cubic BAs in F-43m, -3% biaxial strain in the (001) plane | PBE+D3(BJ) | volume 13.0 Å³/atom; vs observed: unstrained BAs (F-43m): volume = 13.63 Å³/atom (diffraction)
C in R-3m, -3% biaxial strain in the (0001) plane | optB88-vdW | volume 8.5 Å³/atom; vs observed: unstrained C (Fd-3m): volume = 5.67 Å³/atom (323 K, diffraction)
Mo3W in Fm-3m | EAM (force field) | volume 15.8 Å³/atom
SiGe in R-3m | r2SCAN meta-GGA | volume 21.4 Å³/atom